- FNSr2 (Fd-3m): HSE volume 18.9 Å³ per atom
- Rb4SSe (P4/mmm), -1% biaxial strain in the (001) plane: GGA-PBEsol volume 39.3 Å³ per atom
- CCdN2 (R-3m): GGA-PBEsol volume 8.7 Å³ per atom
- MoRuIrO6 (P3m1): HSE12s volume 9.4 Å³ per atom
- Cd2Pb2SSe3 (P3m1): GGA-PBEsol volume 31.4 Å³ per atom
- CsGaHSb (P3m1): GGA-PBEsol volume 27.4 Å³ per atom
- HfZrTa2N2 (Imma): r²SCAN+SOC volume 14.3 Å³ per atom
- TiNiSi4 (R-3m), -0.75% uniaxial strain along [11-20]: GGA-PBEsol volume 14.4 Å³ per atom
- Mo2Si6Ta (C222): r²SCAN volume 13.7 Å³ per atom
- HfTi2Si6 (C222): AM05 volume 14.4 Å³ per atom
- AlFe (Imma), (001) in-plane biaxial strain of +1%: MS-PBEl (remark: doubtful: it relaxed to a cell whose proportions differ from the given one's by over 8%) volume 13.0 Å³ per atom [experiment: unstrained AlFe (Pm-3m): volume = 12.32 Å³/atom (diffraction)]
- Ag2CaIn (Fm-3m), pressure: 6 GPa: HSE volume 20.2 Å³ per atom
- Al2Co2MoNi (I4mm): EAM (force field) volume 13.8 Å³ per atom
- AlBeInSe4 (I-4): GGA-PBEsol volume 23.6 Å³ per atom
- AlB2GaO7Sr (R3): MACE-MPA-0 (machine-learned potential) volume 14.7 Å³ per atom
- Cd4STe4Zn (R3m), (11-20) in-plane biaxial strain of -1.5%: GGA-PBEsol volume 30.4 Å³ per atom
- IrN2 (P21/c): CHGNet 0.3.0 (machine-learned potential) (remark: doubtful) volume 9.3 Å³ per atom
- Pt3YZr2 (P4/mmm): HSE volume 19.8 Å³ per atom
- LaNi2ScSn2 (P-3m1): LDA volume 19.8 Å³ per atom
- CaSn2S3 (I4/mmm): PET-OMat-S (machine-learned potential) volume 24.6 Å³ per atom
- ordered CdS0.25Se0.75 (Pmn21), pressure: 1.5 GPa: PET-OMAD-S (machine-learned potential) volume 26.5 Å³ per atom
- AuMg2GaO4 (I-42m): MACE-MPA-0 (machine-learned potential) volume 13.3 Å³ per atom
- C3HfTi2 (P3m1): MACE-MPA-0 (machine-learned potential) (remark: doubtful) volume 13.0 Å³ per atom
- AlRhZn2 (I-4m2): GGA-PBEsol volume 13.5 Å³ per atom
- ordered MgSe0.5Te0.5 (P3m1), pressure: 4.5 GPa: PET-OMAD-S (machine-learned potential) volume 26.9 Å³ per atom
- Bi2Ga5PSb2 (R3m): MACE-MPA-0 (machine-learned potential) volume 29.1 Å³ per atom
- Ag2Cl6PbSr (R-3), +0.75% uniaxial deformation along [1-100]: GGA-PBEsol volume 28.3 Å³ per atom
- ordered Sc0.5Al0.5N (R3m), pressure: 4 GPa: PET-OMat-S (machine-learned potential) volume 12.3 Å³ per atom
- AuCuSc2Te4 (I-42m): r²SCAN volume 31.7 Å³ per atom
- In3Ni3Pd2 (P-62m): SOGGA11 volume 17.3 Å³ per atom
- Ga3In2N4Sb (R3m): r²SCAN volume 16.6 Å³ per atom
- FeGa2Te4 (P-42m), -1.2% uniaxial strain along [001]: HISS (remark: not the ground state) volume 30.6 Å³ per atom